Simulation summary

trigonal BaMg2Bi2 in P-3m1 by r²SCAN -> electronic part of the relative permittivity at the r²SCAN level 10.51
trigonal Cs2LiCoCl6 in P-3m1 by r²SCAN -> electronic part of the relative permittivity at the r²SCAN level 3.18
monoclinic Rb2MgHfS4 in C2 by r²SCAN -> electronic part of the relative permittivity at the r²SCAN level 3.35
trigonal KBaBiCl6 in P-31c by r²SCAN -> electronic part of the relative permittivity at the r²SCAN level 2.94
Na5VO4(SO4) in Pmn21 by r²SCAN -> electronic part of the relative permittivity at the r²SCAN level 2.23
Ra2BaI6 in P-3m1 by r²SCAN -> electronic part of the relative permittivity at the r²SCAN level 3.51
rhombohedral SrSnN2 in R-3m by r²SCAN -> electronic part of the relative permittivity at the r²SCAN level 7.17
PbMg(CO3)2 in R-3 by r²SCAN -> electronic part of the relative permittivity at the r²SCAN level 3.27
orthorhombic BiTaO4 in Cmc21 by r²SCAN -> electronic part of the relative permittivity at the r²SCAN level 5.48
CaO2 in I4/mmm by r²SCAN -> electronic part of the relative permittivity at the r²SCAN level 3.20
trigonal LuAgTe2 in P3m1 by r²SCAN -> electronic part of the relative permittivity at the r²SCAN level 8.74
Bi2MgSe4 in R-3m by r²SCAN -> electronic part of the relative permittivity at the r²SCAN level 11.19
Mg(BF4)2 in P21 by r²SCAN -> electronic part of the relative permittivity at the r²SCAN level 1.70
tetragonal LiBePO4 in I-4 by r²SCAN -> electronic part of the relative permittivity at the r²SCAN level 2.52
rhombohedral Pb2ZnWO6 in R-3 by r²SCAN -> electronic part of the relative permittivity at the r²SCAN level 6.23
rhombohedral BiB3O6 in R3 by r²SCAN -> electronic part of the relative permittivity at the r²SCAN level 4.62; vs lab value: BiB3O6 (monoclinic, C2): electronic permittivity = 2.9 (single crystal, along b, 300 K, polarized IR reflectivity)
tetragonal Cu2CdHfTe4 in P-42m by r²SCAN -> electronic part of the relative permittivity at the r²SCAN level 7.42
Cs2SnO2Se in Cmcm by r²SCAN -> electronic part of the relative permittivity at the r²SCAN level 3.81
orthorhombic CaAg2GeS4 in I222 by r²SCAN -> electronic part of the relative permittivity at the r²SCAN level 6.28
CaLu2O4 in Fd-3m by r²SCAN -> electronic part of the relative permittivity at the r²SCAN level 3.58
monoclinic Sr2ScTaO6 in P21/c by r²SCAN -> electronic part of the relative permittivity at the r²SCAN level 4.29
cubic Cs2TlAsI6 in Fm-3m by r²SCAN -> electronic part of the relative permittivity at the r²SCAN level 7.90
tetragonal Zn2GaPN4 in I-42m by r²SCAN -> electronic part of the relative permittivity at the r²SCAN level 5.15
cubic BeCl2 in I-43m by r²SCAN -> electronic part of the relative permittivity at the r²SCAN level 1.39